ordered Cd0.5Hg0.5Te(11-20) slab in P3m1, 6.9 Å thick film by rSCAN (remark: doubtful: it includes the strain energy of another functional's geometry) -> E_surf 0.18 J m-2
AlSb in F-43m by DFT (PBE) -> mean atomic volume 30.3 Å³/atom [measured: volume = 28.86 Å³/atom (diffraction)]
CuAg3Cl4 in P-43m, Zn replacing Cu (Zn_Cu), 1 out of 4 by WC (remark: doubtful: it includes the strain energy of another functional's geometry) -> energy of substitution -0.12 eV
MgZn2O3(010) slab in Imm2, 14.5 Å thick film by DFT (PBEsol) -> ⟨d_NN⟩ 1.939 Å, geometric slab thickness excluding atomic radii 12.85 Å, minimum interatomic distance 1.853 Å
Sn4Ge2PbSi in Pm by DFT (LDA) (remark: doubtful: it includes the strain energy of another functional's geometry) -> enthalpy of mixing ΔH_mix from the P3m1 end members Sn2GeSi and Sn2GePb -5.072 meV/atom
Co(001) slab in Fd-3m, 5.9 Å thick film by DFT (PBEsol) -> DOS near E_F (about ±0.2 eV) 1.225 states/eV per atom, spin polarisation near the Fermi level -78.61 %, maximum atom-resolved spin moment 1.815 Bohr magnetons
MoZn7 in Fm-3m, neutral C interstitial, 32-atom cell by optB86b-vdW -> DOS near E_F (about ±0.4 eV) 0.250 states/eV per atom
ScTaO4 in I41md by MACE-MPA-0 (machine-learned potential) -> mean atomic volume 12.2 Å³/atom
L12 NdPt3 by MACE-MPA-0 (machine-learned potential) -> heat of formation -0.87 eV per atom
silver subfluoride (Ag2F), (10-10)-oriented surface, 7.6 Å thick film by MACE-MPA-0 (machine-learned potential) -> E_surf 0.57 J m-2
ReP3(001) slab in Pnma, 5.2 Å thick film by DFT (PBE) -> ⟨d_NN⟩ 2.284 Å, geometric slab thickness excluding atomic radii 6.207 Å, minimum interatomic distance 2.138 Å
MoSeTe in P-3m1 by DFT (LDA) -> mean atomic volume 21.5 Å³/atom
AuGa(001) slab in Pnma, 12.7 Å thick film by DFT (PBEsol) -> electron work function 4.36 eV
GaBN2(11-20) slab in R3m, 5.8 Å thick film by HSE06@PBE -> electron affinity (EA) 2.89 eV
BaH2(010) slab in Pnma, 4.1 Å thick film by PET-MAD-S 1.6 (machine-learned potential) -> E_surf 0.47 J m-2
alpha-Hf(10-10) slab, 16.6 Å thick film by DFT (PBE) -> E_surf 1.87 J m-2
In2Ga3N2As3(100) slab in Imm2, 5.8 Å thick film by DFT (PBE) -> E_surf 0.62 J m-2
HfSnGe4Si2O16 in Cm by MACE-MPA-0 (machine-learned potential) -> mean atomic volume 10.0 Å³/atom
CO2 in P3121 by r2SCAN+D3(BJ) -> calculated largest eigenvalue gap in the neighborhood of the Fermi level 7.015 eV, calculated electronic gap between occupied and empty levels 7.015 eV
LaBi, (001) surface slab, approximately 10 Å thick, with Y on the outermost La sites by hybrid DFT (HSE06) -> calculated VBM–CBM gap 0.00 eV
CsSbF6(11-20) slab in R-3, 4.1 Å thick film by revPBE+D3 -> E_surf 0.27 J m-2
HfTaSe3Te in Pm, Y substituting for Hf (next to 6 Se), 25% Y by r2SCAN+D3(BJ) (remark: doubtful) -> DOS near E_F (about ±0.4 eV) 0.348 states/eV per atom
GaTa4Se8 in F-43m by MACE-MPA-0 (machine-learned potential) -> mean atomic volume 22.5 Å³/atom [measured: volume = 21.37 Å³/atom (293 K, diffraction)]
rock-salt CdO by DFT (PBE) -> unit cell dimension a 4.768 Å, ρ_calc 7.870 g/cm³, ⟨d_NN⟩ 2.384 Å, avg. distance from Cd to its 6 NNs 2.384 Å [measured: a = 4.695 Å (cubic), density = 8.15 g/cm³ (rock-salt)]